Task: estimate the DFT-PBEsol result for the Ni-Au-Sn compound Ni2AuSn (Cmcm).
Answer: bulk modulus K 171 GPa

Task: estimate the DFT-HSE06 result for the silver oxide Ag2O3 (Fdd2) (+1.5% uniaxial strain along [001]).
Answer: volume per atom 12.8 Å³ per atom
Experiment gives unstrained Ag2O3 (Fdd2) a volume of 12.36 Å³/atom (diffraction).

Task: estimate the DFT-PBEsol result for the molybdenum silicide Mo2Si (I4/mcm) (on the lattice of Ta2Si).
Answer: electronic DOS in a window of about ±0.2 eV centered on the Fermi energy 0.862 states/eV per atom

Task: estimate the TPSS result for the potassium lead bromide K2PbBr4 (C2/m) (remark: doubtful: it includes the strain energy of another functional's geometry).
Answer: formation energy from the elements -1.49 eV atom⁻¹

Q: What does HSE12s give for the Ba-Au-In compound BaAu2In2 (I4/mmm)?
A: The stiffness matrix element C33 is 75.55 GPa, the stiffness matrix element C44 is 27.81 GPa, the ν (Hill average) is 0.341, the vL (polycrystal) is 2.889 km s⁻¹, the aggregate shear-wave velocity VS is 1.419 km s⁻¹ and the Debye characteristic temperature from elastic data is 158.9 K.

Task: estimate the DFT-r2SCAN result for the beryllium magnesium selenide BeMg3Se4 (I-42m).
Answer: volume per atom 23.7 Å³ per atom

Q: What does SevenNet-l3i5 (machine-learned potential) give for HfMo2SiC4 (P3m1) (remark: doubtful: it relaxed to a cell whose proportions differ from the given one's by over 8%)?
A: The Hill-averaged shear modulus GH is 47.44 GPa, the VRH Young's modulus is 131.3 GPa, the stiffness matrix element C11 is 293.4 GPa, the stiffness matrix element C12 is 231.1 GPa, the stiffness matrix element C13 is 94.08 GPa and the stiffness matrix element C33 is 291.8 GPa.

Task: estimate the DFT-HSE06 result for the scandium titanium nitride Sc2TiN3 (Immm).
Answer: calculated band gap Eg 0.00 eV